First-principles data

According to PBEsol+SOC, Ge₃Pu (space group P4/mmm) has a magnetic moment of 0.0 μB per atom.

According to PBEsol, Al₃Fe₂Ni (space group P4/mmm) has a magnetic moment of 0.1 μB per atom.

At the AM05 level, CuP₂U (space group I4/mmm) (+3% biaxial strain in the (001) plane) shows a magnetic moment of 0.4 μB per atom. Experiment gives unstrained CuP2U (I4/mmm) a saturation moment per atom of 0.245 μB (single crystal, magnetisation).

At the HISS level, MnPt2Co3 (space group C2/m) shows a magnetic moment of 1.8 μB per atom.

At the PBEsol level, CoNiPt₁₀ (space group P2/m) (remark: not the ground state) shows a magnetic moment of 0.3 μB per atom.

At the WC level, AuNi (space group R3̄m) (on the lattice of PdAu) shows a magnetic moment of 0.3 μB per atom.

According to PBEsol, MnO₄Zr (space group P2₁/c) (at 1.5 GPa) has a magnetic moment of 0.0 μB per atom.

At the PBEsol level, CaMn₂Sb₂ (space group P3̄m1) (on the lattice of CaMn2Bi2) shows a magnetic moment of 1.7 μB per atom.

At the MS-PBEl level, NbMoCo3Al3 (space group Pmm2) shows a magnetic moment of 0.5 μB per atom.

At the HSE06 level, C₂CrHfN₂Ti₂ (space group Cm) (Cm order with 42% unlike pairs) shows a magnetic moment of 0.3 μB per atom.

According to LDA, C14H16Cu2N8S4 (space group P-1) (at 2 GPa) has a magnetic moment of 0.0 μB per atom.

According to r2SCAN, Co₆Cu₂FeNi (space group Amm2) (on the lattice of Co6Pd2FeNi) has a magnetic moment of 1.5 μB per atom.

According to PBEsol, Cl₅MnSc (space group C2/c) (spins parallel) has a magnetic moment of 0.7 μB per atom.

At the PBEsol level, Co₂Fe₃Mn₂Pt (space group C2/m) (+2.4% uniaxial strain along [001]) shows a magnetic moment of 2.2 μB per atom.

At the HSE06 level, C₂Cr₃Ga (space group P6₃/mmc) (+0.5% uniaxial strain along [11-20]) shows a magnetic moment of 1.0 μB per atom.

According to HSE06, FeNi₄Pt₄Ru (space group P4mm) (+0.75% biaxial strain in the (110) plane) has a magnetic moment of 0.9 μB per atom.

At the rev-vdW-DF2 level, Mo3VS8 (space group P-6m2) (at 3 GPa) shows a magnetic moment of 0.0 μB per atom.

At the PBEsol level, C₂Cr₂N₃Ti₃ (space group I4mm) (on the lattice of Zr3Cr2C2N3) shows a magnetic moment of 0.5 μB per atom.

At the PBEsol level, Al₂FeRh (space group P4/mmm) (on the lattice of FeCoAl2) shows a magnetic moment of 0.1 μB per atom.

According to AM05, wurtz-kesterite Ag₂FeS₄Si (spins up-up-down-down) has a magnetic moment of 0.0 μB per atom.

At the mBEEF level, Cl₆GaInMn (space group P312) (spins ferromagnetic) shows a magnetic moment of 0.6 μB per atom.

At the LDA level, CrN₄Ta₂Ti (space group R3m) shows a magnetic moment of 0.2 μB per atom.

According to PBEsol, Sc4CoCu3 (space group P4/mmm) (-2.4% biaxial strain in the (001) plane) (remark: doubtful) has a magnetic moment of 0.0 μB per atom.

According to PBEsol+SOC, Cu₄GaMnSnZn (space group P4/mmm) has a magnetic moment of 0.5 μB per atom.